Calculated properties

PBEsol run on PbSiC2 in P3m1 (remark: doubtful) finished: mean electronic dielectric constant ε_∞ = 10.64, mean long-wavelength refractive index = 3.261
MACE-MPA-0 (machine-learned potential) run on MoZrN2 in P-6m2 (remark: doubtful: it relaxed to a cell whose proportions differ from the given one's by over 8%) finished: E_form = -0.87 eV/atom
PBE run on ReTiS4, atomically thin sheet finished: DOS within ~0.2 eV of E_F = 0.306 states/eV per atom
PBEsol run on Fe4Co3Pt in P4/mmm, +2% biaxial strain in the (100) plane finished: calculated VBM–CBM gap = 0.00 eV
PET-MAD-S 1.6 (machine-learned potential) run on NbW2Si6 in C2/m finished: atomic volume = 13.7 Å^3/atom
PBEsol run on LaNiAl2 in Cmmm, +0.75% biaxial strain in the (001) plane finished: a-axis length = 4.302 Å, unit cell dimension b = 17.84 Å, cell parameter along the c axis = 4.171 Å, density = 5.221 g cm⁻³, average nearest-neighbor distance = 2.639 Å, minimum distance from Ni to its nearest neighbors = 2.430 Å
PBEsol run on Cd7S5Se2 in R3m, No. 160, -1% uniaxial strain along [1-100] finished: conduction-band effective mass = 0.09 m0
r²SCAN run on gamma′-AlNi3 in Pm-3m, No. 221, at 12 GPa finished: total magnetic moment per atom = 0.21 μ_B/atom [observed: AlNi3 (Pm-3m) at ambient pressure: net moment 0.0563 μB/atom (at a low temperature)]
r²SCAN run on MoTaC2 in Pmm2, No. 25, on the lattice of WMoC2 finished: DOS within ~0.2 eV of E_F = 0.565 states/eV per atom, mean Fermi speed = 4.033 10⁵ m/s
SevenNet-0 (machine-learned potential) run on TiSnBa2O6 in P4mm, No. 99 finished: energy relative to the Amm2 phase = -1.83 meV per atom
Tersoff (force field) run on zinc-blende GaAs in F-43m, No. 216, +3% biaxial strain in the (001) plane (remark: without LO-TO splitting) finished: highest-frequency Γ mode without LO–TO splitting = 335 1/cm [observed: unstrained GaAs (F-43m): highest zone-centre phonon 267.5 cm⁻¹ (zone-centre TO phonon)]
PBE run on BiMn in P63/mmc, No. 194, spins alternating (10-10) planes finished: DOS within ~0.4 eV of E_F = 0.785 states/eV per atom, maximum site-projected spin moment = 3.320 μ_B, total energy relative to the ferromagnetically initialized calculation = 151.1 meV per Mn atom [observed: BiMn (low-temperature phase, NiAs type, P63/mmc): ordered moment 4 μB (for Mn, 10 K, neutron diffraction)]
r²SCAN run on PbSb2O6 in R-3m, No. 166, at 4.5 GPa finished: calculated minimum vertical band gap = 3.086 eV
WC run on Ni3Pt in Pmmm, No. 47, +0.8% uniaxial strain along [010] finished: DOS within ~0.2 eV of E_F = 1.567 states/eV per atom, spin polarization ratio near the Fermi energy = -72.35 %, maximum site-projected spin moment = 0.700 μ_B
PBEsol run on Al4Sb3As in P-43m (remark: without LO-TO splitting) finished: highest-frequency Γ mode without LO–TO splitting = 348 1/cm
PBEsol run on Nb2Ge in P-3m1, No. 164 finished: density = 8.045 g cm⁻³, average nearest-neighbor distance = 2.613 Å, a-axis length = 3.327 Å, cell parameter along the c axis = 5.566 Å, mean bond length between the Ge site and its 6 nearest neighbours = 2.613 Å